First-principles data

Rh<sub>3</sub>Ge [No. 221] | PBE | avg. NN distance r<sub>NN</sub> 2.725 Å | length of lattice vector a 3.853 Å | average nearest-neighbor distance at the 12-coordinate Rh site 2.725 Å
CaCuSe2 [P4/mmm] | WC | lowest optical phonon frequency at Γ (imaginary shown as negative) -75.32 1/cm
Ga5P2As2Sb [Imm2] | PBEsol | electron effective mass 0.05 m0
BaFe<sub>2</sub>B<sub>2</sub>O<sub>6</sub> [No. 140] | PBE+U | net magnetic moment μ 0.00 μB/atom
SnBiF [No. 187] | WC | electronic DOS in a window of about ±0.2 eV centered on the Fermi energy 0.510 states/eV per atom | mean Fermi speed 6.960 10⁵ m/s
Sm<sub>12</sub>Mn<sub>6</sub>Hg [No. 204] | PBE | ΔH<sub>f</sub> 0.10 eV per atom
HfZr<sub>6</sub>TiN<sub>8</sub> [No. 10], -3% uniaxial deformation along [010] | r2SCAN | maximum first-shell N–neighbour separation r<sub>max</sub> 2.333 Å | mean lateral strain ε<sub>lat</sub> 0.800 %
Pb<sub>2</sub>ZrTiO<sub>6</sub> [No. 160] | r2SCAN | volume per atom 13.5 Å³ per atom
Ga<sub>5</sub>AlAs<sub>6</sub> [No. 146], (0001) biaxial strain, ε = +2.4% | GFN1-xTB (tight binding) | energy relative to the unstrained structure 9.930 meV per atom | direction-averaged in-plane stress σ<sub>ip</sub> (positive for tension) 2.700 GPa
2H-GaS | MACE-MPA-0+D3(BJ) (machine-learned potential) | volume per atom 22.1 Å³ per atom; vs measured: volume = 21.57 Å³/atom (diffraction)
Li<sub>4</sub>AuCuSb<sub>2</sub> [No. 160] | PBE0 | calculated band gap 1.15 eV
In<sub>2</sub>SeS [No. 187], (0001) biaxial strain, ε = +1.6% | PBE+D3 (remark: doubtful: the gap is so narrow that the bands may be crossed or inverted) | calculated smallest direct gap 0.105 eV